| Formula | Space group | System | Theory | Volume [Å3/atom] | lab value |
|---|---|---|---|---|---|
| NaSr2CsCl6 | R3 | - | DFT (r2SCAN) | 33.1 | - |
| KBaSb | P63/mmc | - | DFT (r2SCAN) | 39.4 | - |
| Ga3AlP3As | R3m | - | PET-OMat-S (machine-learned potential) | 21.5 | - |
| TiWSSe3 | P3m1 | - | HSE06+D3(BJ) | 19.1 | - |
| Pd2CuSn4 | R-3m | +0.8% biaxial strain in the (10-10) plane | MACE-MPA-0 (machine-learned potential) | 21.7 | - |
| tin dioxide | Ama2 | - | DFT (PBEsol) | 22.4 | SnO2 (P42/mnm): volume = 11.97 Å³/atom (diffraction) |
| Cu2B2S3Se | C2 | (001)-plane biaxial strain: -2% | DFT (PBEsol) | 14.1 | - |
| BeZnSeTe | R3m | - | hybrid DFT (HSE06) | 22.9 | - |